compound, symmetry, system, method, remark, formation energy per atom [eV per atom], expt.
monoclinic strontium sulfite (SrSO3), P21/m, -, DFT (PBEsol), -, -2.29, SrSO3 (phase not stated): formation enthalpy -1177 kJ/mol (298 K)
Ti5Pd, Cmmm, -, DFT (PBEsol), -, -0.20, -
CdHg4Se3Te2, Imm2, -, PET-OMat-S (machine-learned potential), -, -0.24, -
rhombohedral CaBi2O4, R-3m, "2D form, 1 ML", hybrid DFT (HSE06), doubtful: it includes the strain energy of another functional's geometry, -1.66, -
tetragonal RhCu2Al3, P4/mmm, -, rev-vdW-DF2, doubtful: it includes the strain energy of another functional's geometry, -0.48, -
monoclinic Zr4Pd3PtGe4, Pm, -, MACE-MPA-0 (machine-learned potential), -, -0.93, -
cubic Ti3NbAl12, Im-3m, -, hybrid DFT (HSE06), doubtful: it includes the strain energy of another functional's geometry, -0.39, -
trigonal yttrium fluoride (YF3), P-3c1, -, SevenNet-l3i5 (machine-learned potential), -, -4.11, "YF3 (Pnma): formation enthalpy -1718 kJ/mol, or -4.451 eV/atom (298.15 K, calorimetry)"